DFT results

Task: estimate the HSE12s+SOC result for Zn2GaMg (space group Pmma) (+1% uniaxial strain along [001]).
Answer: theoretical band gap 0.00 eV

As measured, unstrained Se (P21/c) has a volume of 30.13 Å³/atom (diffraction).
Task: estimate the PET-OMat-S+D3(BJ) (machine-learned potential) result for Se (space group C2221) (+0.5% uniaxial strain along [100]) (remark: doubtful: it relaxed to a cell whose proportions differ from the given one's by over 8%).
Answer: volume 27.6 Å³ per atom